{"formula": "CBrN", "sg": "P4/nmm", "case": "at 1.5 GPa", "xc": "r2SCAN+D3(BJ)", "computed direct band gap [eV]": 5.786}
{"formula": "dimanganese boride", "sg": "I4/mcm", "case": "+3% isotropic strain within the (001) plane", "xc": "r2SCAN", "electronic DOS in a window of about ±0.2 eV centered on the Fermi energy [states/eV per atom]": 0.770, "strain energy per atom [meV/atom]": 28.67, "avg. in-plane stress (+ = tension) [GPa]": 17.90}
{"formula": "C26H16O2", "sg": "P21/c", "case": "+3% biaxial strain in the (010) plane", "xc": "r2SCAN+D3(BJ)-ATM", "electron effective mass m* [m₀]": 2.14}
{"formula": "NpNi2Si2", "sg": "I4/mmm", "case": "+0.75% biaxial strain in the (110) plane", "xc": "PBEsol", "remark": "doubtful", "strain energy per atom [meV/atom]": 1.245, "avg. in-plane stress (+ = tension) [GPa]": 1.830}
{"formula": "Co1 Cs1 S2", "sg": "Immm", "case": "-2.25% isotropic strain within the (100) plane", "xc": "SOGGA", "net spin moment [μB per atom]": 0.2}
{"formula": "Cd5 S1 Se5 Zn1", "sg": "P3m1", "case": "-2% isotropic strain within the (0001) plane", "xc": "GLLB-SC", "computed E_g [eV]": 1.3}
{"formula": "Al3 Cu1 Ru1", "sg": "I4mm", "xc": "r2SCAN-L", "volume per atom [A^3/atom]": 14}
{"formula": "rocksalt calcia", "case": "-3.6% isotropic strain within the (110) plane", "xc": "MACE-MPA-0 (machine-learned potential)", "strain energy per atom [meV/atom]": 28.35, "avg. in-plane stress (+ = tension) [GPa]": -9.437}
{"formula": "Mg4 Se5 Te1 Zn2", "sg": "P3m1", "xc": "HSE06", "remark": "doubtful: it includes the strain energy of another functional's geometry", "formation enthalpy [eV atom⁻¹]": -1.1}
{"formula": "dicobalt boride", "sg": "P6_3/mmc", "case": "constrained to the Pt2B lattice", "lab value": "Co2B (I4/mcm): net moment 0.54 μB/atom (at a low temperature, by magnetometry, on a single crystal)", "xc": "HSE06", "net spin moment [μB per atom]": 1.3}
{"formula": "C2H8ClNOPb", "sg": "P-1", "xc": "r2SCAN+D3(BJ)", "remark": "doubtful", "directional harmonic mean hole mass ⟨1/m_h*⟩⁻¹ [m₀]": 6.299}
{"formula": "Pb4Hf3O10", "sg": "I4/mmm", "xc": "mTASK", "electron effective mass m* [m₀]": 0.44}
{"formula": "ordered AlTeBr0.25Cl0.25I0.5", "sg": "P1", "xc": "LDA", "electron effective mass m* [m₀]": 0.39}
{"formula": "Au1 Ru1 Ti4", "sg": "P4/mmm", "case": "+3.6% uniaxial deformation along [001], cell otherwise fixed", "xc": "MS-PBEl", "electronic DOS in a window of about ±0.2 eV centered on the Fermi energy [states/eV per atom]": 0.572}
{"formula": "tetragonal SrTiO3", "sg": "I4/mcm", "case": "-2% biaxial strain in the (001) plane", "lab value": "unstrained SrTiO3 (I4/mcm): volume 11.84 Å³/atom (diffraction)", "xc": "MACE-MPA-0 (machine-learned potential)", "volume per atom [A^3/atom]": 12}
{"formula": "ordered Sn0.5Ge0.5GaP2", "sg": "Fmm2", "case": "constrained to the SnIn2GeP4 lattice", "xc": "HSE06", "computed E_g [eV]": 0.0}
{"formula": "Fe4Ni2ZnGa", "sg": "P-4m2", "xc": "PBEsol", "formation enthalpy [eV atom⁻¹]": -0.1}
{"formula": "Mg1 Na2 S4 Sn1", "sg": "P-42m", "xc": "PET-OMAD-S (machine-learned potential)", "remark": "without LO-TO splitting", "top zone-centre optical mode [1/cm]": 353}
{"formula": "Co1 Ni2 Se4", "sg": "C2/m", "case": "+1% isotropic strain within the (010) plane", "xc": "TM", "electronic DOS in a window of about ±0.2 eV centered on the Fermi energy [states/eV per atom]": 0.611}
{"formula": "Mg2PbSnSe4", "sg": "P2/m", "case": "on the lattice of Mg2PbSnS4", "xc": "TPSS", "remark": "doubtful: the gap is so narrow that the bands may be crossed or inverted", "computed direct band gap [eV]": 0.290}
{"formula": "Ba2 Cd2 Cu2 Te5", "sg": "C2/m", "xc": "SevenNet-0 (machine-learned potential)", "bulk modulus [GPa]": 31}
{"formula": "Mg4La2PtCd", "sg": "Amm2", "xc": "PBEsol", "elastic Debye temperature θ_D [K]": 233.8}
{"formula": "Pt4Ni3Sn", "sg": "I4/mmm", "case": "spins ferromagnetic", "xc": "r2SCAN", "computed E_g [eV]": 0.0}
{"formula": "CaZn2S3", "sg": "C2/m", "xc": "r2SCAN", "directional harmonic mean hole mass ⟨1/m_h*⟩⁻¹ [m₀]": 0.549}